Calculated properties

Crystal & Space group & Case & Method & Remark & Result & experimental value \\
\hline
orthorhombic TaSrNO₂ & Ima2, orthorhombic & - & DFT (r2SCAN) & - & median energy of the optical transitions 5.729 eV & - \\
tetragonal Pb₄CaS₅ & I4/m, tetragonal & neutral S vacancy (next to 1 Ca and 5 Pb), 30 atoms per supercell, pure elements as reference & hybrid DFT (HSE06) & doubtful: it includes the strain energy of another functional's geometry & formation energy 2.6 eV & - \\
La2AgCu & Pmc21 & - & hybrid DFT (HSE06) & - & theoretical band gap 0.0 eV & - \\
tetragonal MoV₈ & I4/mmm, tetragonal & (101)-oriented surface, 5.6 Å thick film & DFT-PBEsol & - & density of states within about 0.2 eV of the Fermi level 1.460 states/eV per atom & - \\
orthorhombic InAg₅Au₆ & Immm, orthorhombic & (001)-oriented surface, 18.2 Å thick film & HSEsol & doubtful: it includes the strain energy of another functional's geometry & surface energy 1.2 J/m2 & - \\
monoclinic Al₂Si₂S₅O & Cm, monoclinic & - & BEEF-vdW & - & volume 18 Å³/atom & - \\
cubic perovskite CaRbH₃ & - & - & PET-OMat-S+D3(BJ) (machine-learned potential) & - & volume 18 Å³/atom & volume 18.80 Å³/atom (diffraction) \\
tetragonal AgAu₄Pd₄ & I4/mmm, tetragonal & - & EAM (force field) & without LO-TO splitting & highest zone-center phonon frequency 164 cm-1 & - \\
tetragonal RhZnYGe₂ & I-4m2, tetragonal & (100)-oriented surface, 8.0 Å thick film & AM05 & doubtful: it includes the strain energy of another functional's geometry & surface energy 1.6 J/m2 & - \\
MoRh3Al2 & P4/mmm & Fe substituting for Rh (13-fold site), 1 in 12 & DFT (r2SCAN) & - & substitution energy 1.3 eV & - \\
monoclinic Au₃Rb₂CsSbAs & Cm, monoclinic & - & r²SCAN0 & doubtful: it includes the strain energy of another functional's geometry & energy of mixing from CsRb2Au3Sb2 and CsRb2Au3As2 in the R-3m structure 1.029 meV/atom & - \\
monoclinic ZnHg₆Se₃Te₄ & Cm, monoclinic & neutral Se antisite on the Te site (site 2 of 4), 42 atoms per supercell, pure elements as reference & DFT (LDA) & doubtful: it includes the strain energy of another functional's geometry & formation energy 0.0 eV & - \\